Computed values

## B2AlSb3 (Imm2)
DFT (r2SCAN) results
remark: without LO-TO splitting
highest zone-center phonon frequency: 565 cm-1

## β-V2O5 (P21/m)
CHGNet 0.3.0+D3(BJ) (machine-learned potential) results
remark: doubtful: it relaxed to a cell whose proportions differ from the given one's by over 8%; without LO-TO splitting
highest zone-center phonon frequency: 992 cm-1
lab value: highest zone-centre phonon = 1017 cm⁻¹ (powder, Raman spectroscopy)

## ordered Si0.5Ge0.5 (R-3m)
GFN1-xTB (tight binding) results
remark: without LO-TO splitting
highest zone-center phonon frequency: 389 cm-1
lab value: Si0.5Ge0.5 (diamond-type random alloy, Fd-3m): highest zone-centre phonon = 490 cm⁻¹ (film, 300 K, Raman scattering)

## AgCuCl2 (P3m1), at 4 GPa
DFT (PBE) results
remark: without LO-TO splitting
highest zone-center phonon frequency: 290 cm-1

## strontium stannate (Imma), under biaxial strain of -3% in the (001) plane
DFT (PBEsol) results
remark: without LO-TO splitting
highest zone-center phonon frequency: 770 cm-1

## TiSnS4 (I-4)
DFT (r2SCAN) results
remark: without LO-TO splitting
highest zone-center phonon frequency: 418 cm-1

## copper(I) iodide-V
PBE+D3(BJ) results
remark: without LO-TO splitting
highest zone-center phonon frequency: 159 cm-1
lab value: CuI (F-43m): highest zone-centre phonon = 133 cm⁻¹ (single crystal, 80 K, Raman)

## δ-tungsten mononitride (P-6m2)
AM05 results
remark: without LO-TO splitting
highest zone-center phonon frequency: 491 cm-1

## In2AlAs3 (P3m1)
MACE-MPA-0+D3(BJ) (machine-learned potential) results
remark: without LO-TO splitting
highest zone-center phonon frequency: 344 cm-1

## PbSi2C3 (P3m1), at 1.5 GPa
DFT (PBEsol) results
remark: without LO-TO splitting
highest zone-center phonon frequency: 877 cm-1

## Hf2N2O (I4/mmm)
DFT (PBEsol) results
remark: without LO-TO splitting
highest zone-center phonon frequency: 811 cm-1

## tungsten trioxide (P4/nmm)
DFT (PBE) results
remark: without LO-TO splitting
highest zone-center phonon frequency: 1011 cm-1

## Cs2AuCuO2 (C2/m)
MACE-MPA-0 (machine-learned potential) results
remark: without LO-TO splitting
highest zone-center phonon frequency: 574 cm-1

## ZrPt2Si3 (Pmc21)
PET-OMat-S (machine-learned potential) results
remark: without LO-TO splitting
highest zone-center phonon frequency: 385 cm-1

## SnSi5 (Imm2), (001)-plane biaxial strain: -3%, cell clamped out of plane
GFN1-xTB (tight binding) results
remark: without LO-TO splitting
highest zone-center phonon frequency: 531 cm-1

## InGa3N4 (P-4m2)
DFT (PBEsol) results
remark: without LO-TO splitting
highest zone-center phonon frequency: 664 cm-1

## Nb4TaC2N3 (P-6m2)
PET-OMat-S (machine-learned potential) results
remark: without LO-TO splitting
highest zone-center phonon frequency: 667 cm-1

## ScBN2 (P-3m1)
rev-vdW-DF2 results
remark: without LO-TO splitting
highest zone-center phonon frequency: 901 cm-1

## Fe2CoMn (P4/mmm)
PET-OMat-S (machine-learned potential) results
remark: without LO-TO splitting
highest zone-center phonon frequency: 249 cm-1

## Mn2Fe5PtB4 (Pm)
PET-OMat-S (machine-learned potential) results
remark: without LO-TO splitting
highest zone-center phonon frequency: 541 cm-1

## alpha-alane (aluminum hydride)
MACE-MPA-0 (machine-learned potential) results
remark: without LO-TO splitting
highest zone-center phonon frequency: 1942 cm-1

## Cs2SnI6 (Fm-3m), +1% biaxial strain in the (110) plane, other dimensions held
MACE-MPA-0 (machine-learned potential) results
remark: without LO-TO splitting
highest zone-center phonon frequency: 148 cm-1

## WC-type zirconium monotelluride, under biaxial strain of +1.5% in the (0001) plane
MACE-MPA-0 (machine-learned potential) results
remark: without LO-TO splitting
highest zone-center phonon frequency: 176 cm-1

## rock-salt titanium nitride (Fm-3m), +3% axial strain in the [001] direction
DFT (r2SCAN) results
remark: without LO-TO splitting
highest zone-center phonon frequency: 531 cm-1